revPBE+D3(BJ) run on CaSi2Ge2 (P-3m1) finished: average volume per atom = 20 Å³/atom
GGA-PBEsol run on 4H-Ag (P6_3/mmc), -1.5% biaxial strain parallel to (0001) finished: average volume per atom = 16 Å³/atom [measured: unstrained Ag (P63/mmc): volume = 18.04 Å³/atom (diffraction)]
GGA-PBEsol run on TaWMoP3 (tantalum tungsten molybdenum phosphide) (P-6) finished: average volume per atom = 15 Å³/atom
r²SCAN run on HfZrCSi (P4/mmm) finished: average volume per atom = 16 Å³/atom
GGA-PBEsol run on tetragonal PtS, -4.5% biaxial strain parallel to (001) finished: average volume per atom = 17 Å³/atom [measured: unstrained PtS (P42/mmc): volume = 18.36 Å³/atom (diffraction)]
MACE-MPA-0 (machine-learned potential) run on NaNGeO (R3m) finished: average volume per atom = 21 Å³/atom
rSCAN run on Be2C (Fm-3m) finished: average volume per atom = 7 Å³/atom [measured: volume = 6.77 Å³/atom (diffraction)]
PBE+D3(BJ) run on zinc-blende AlP (F-43m) finished: average volume per atom = 20 Å³/atom
MACE-MPA-0 (machine-learned potential) run on TlYS2 (R-3m) finished: average volume per atom = 27 Å³/atom
DFT-LDA run on delta-TiH2, -1.5% biaxial strain parallel to (001) finished: average volume per atom = 7 Å³/atom [measured: unstrained TiH2 (Fm-3m): volume = 7.42 Å³/atom (diffraction)]
DFT-LDA run on D022 VAl3 (I4/mmm) finished: average volume per atom = 14 Å³/atom
revPBE run on δ′-NbN (P6_3/mmc), at p = 4 GPa finished: average volume per atom = 11 Å³/atom [measured: NbN (P63/mmc) at ambient pressure: volume = 10.55 Å³/atom (diffraction)]
LAK run on half-Heusler LuPdSb finished: average volume per atom = 24 Å³/atom
DFT-LDA run on fluorite-type SrBr2 finished: average volume per atom = 31 Å³/atom [measured: SrBr2 (P4/n): volume = 32.08 Å³/atom (diffraction)]
GGA-PBEsol run on NaCl-type BaO, at p = 6 GPa finished: average volume per atom = 19 Å³/atom
MEAM (force field) run on hcp Mg finished: average volume per atom = 23 Å³/atom [measured: volume = 23.24 Å³/atom (diffraction)]
r²SCAN run on C54 TiSi2 (Fddd), -1% biaxial strain parallel to (001) finished: average volume per atom = 14 Å³/atom [measured: unstrained TiSi2 (Fddd): volume = 14.14 Å³/atom (diffraction)]
PET-MAD-S 1.6 (machine-learned potential) run on AlBNP (P3m1), +0.8% biaxial strain parallel to (0001) finished: average volume per atom = 12 Å³/atom
GGA-PBEsol run on TiAlN2 (P4/nmm) finished: average volume per atom = 9 Å³/atom
GGA-PBEsol run on ordered YCd0.75Hg0.25 (Im-3m) finished: average volume per atom = 25 Å³/atom
rev-vdW-DF2 run on hexagonal CdTe, at p = 4.5 GPa finished: average volume per atom = 33 Å³/atom [measured: CdTe (F-43m) at ambient pressure: volume = 34.01 Å³/atom (diffraction)]
GGA-PBE run on Mg-Be compound MgBe7 (P-6m2) finished: average volume per atom = 10 Å³/atom
GGA-PBEsol run on Cu3SbTe4 (P-43m) finished: average volume per atom = 24 Å³/atom
DFT-LDA run on Rh-Cu-Al compound RhCuAl2 (P4/mmm) finished: average volume per atom = 13 Å³/atom